CaCd2PdPt [No. 63] | HSE | V/N: 22 Å³/atom
Ta2GaB [No. 8] | r²SCAN+D3(BJ) | V/N: 15 Å³/atom
BaTeSeS [Pmm2] | mBEEF | V/N: 31 Å³/atom
LiInTe2 [P-3m1], at 4 GPa | PBE0+SOC | V/N: 25 Å³/atom
LiGaSTe [No. 9] | GGA-PBEsol | V/N: 24 Å³/atom
Cs2Cd2SSe2 [No. 12], -2% biaxial strain in the (100) plane | HSE | V/N: 34 Å³/atom
TaNb2Au6In3 [No. 65] | r²SCAN | V/N: 18 Å³/atom
delta′-niobium nitride, +1.6% uniaxial strain along [0001] | r²SCAN | V/N: 11 Å³/atom [experiment: unstrained NbN (P63/mmc): volume 10.55 Å³/atom (diffraction)]
Ca2ZnO3 [No. 9] | r²SCAN | V/N: 15 Å³/atom
Pb2CdO2Cl2 [No. 12] | DFT-LDA | V/N: 20 Å³/atom
pyrite-type SiN2, -2.4% biaxial strain in the (001) plane | GFN1-xTB (tight binding) | V/N: 7 Å³/atom
rock-salt tin selenide [No. 225], -1.2% uniaxial strain along [110] | HSE12s | V/N: 27 Å³/atom [experiment: unstrained SnSe (Fm-3m): volume 27.27 Å³/atom (diffraction)]
TaAgZnIn [No. 99] | DFT-LDA | V/N: 16 Å³/atom
ordered Ba0.75Sr0.25O [No. 221] | WC | V/N: 20 Å³/atom
CaMg2Se3 [Immm] | PET-MAD-S 1.6 (machine-learned potential) | V/N: 22 Å³/atom
CsErS2 [No. 166], +1.2% biaxial strain in the (0001) plane | PET-OMat-S (machine-learned potential) | V/N: 29 Å³/atom
Sr2OPo [P4/nmm] | HSE | V/N: 28 Å³/atom
CaRh3GaGe [No. 187] | PET-OMAD-S (machine-learned potential) | V/N: 17 Å³/atom
RbAuH2I4 [No. 23] | optB88-vdW | V/N: 34 Å³/atom
calcium oxide, -0.8% uniaxial strain along [110] | PET-OMat-S (machine-learned potential) | V/N: 14 Å³/atom [experiment: unstrained CaO (Fm-3m): volume 13.92 Å³/atom (298 K, diffraction)]
CaCu5-type SrPt5, +1.2% biaxial strain in the (10-10) plane | WC | V/N: 19 Å³/atom [experiment: unstrained SrPt5 (P6/mmm): volume 18.35 Å³/atom (diffraction)]
GaSc2AlN4 [No. 8] | MACE-MPA-0 (machine-learned potential) | V/N: 10 Å³/atom
Ta5Au [No. 65] | HSE | V/N: 18 Å³/atom
Au2SbCuIn2 [No. 115] | r²SCAN+SOC | V/N: 22 Å³/atom
HfCu3Se4 [No. 215] | PET-MAD-S 1.6 (machine-learned potential) | V/N: 23 Å³/atom
ordered Sn0.5Ge0.5Te [No. 8] | r²SCAN | V/N: 30 Å³/atom
In2AgSn2 [No. 164] | SOGGA | V/N: 25 Å³/atom
rock-salt indium nitride | GGA-PBEsol | V/N: 12 Å³/atom [experiment: InN (P63mc): volume 15.39 Å³/atom (diffraction)]
NaLiSn2Cl6 [R3] | HSE | V/N: 29 Å³/atom
LuHf2Ir3Co3In3 [No. 44] | PET-OMat-S (machine-learned potential) (remark: not the ground state) | V/N: 17 Å³/atom
Mg2Zn2SSe3 [P3m1], +1% uniaxial strain along [11-20] | SevenNet-0 (machine-learned potential) | V/N: 24 Å³/atom
CsNaO [No. 129] | TPSS | V/N: 24 Å³/atom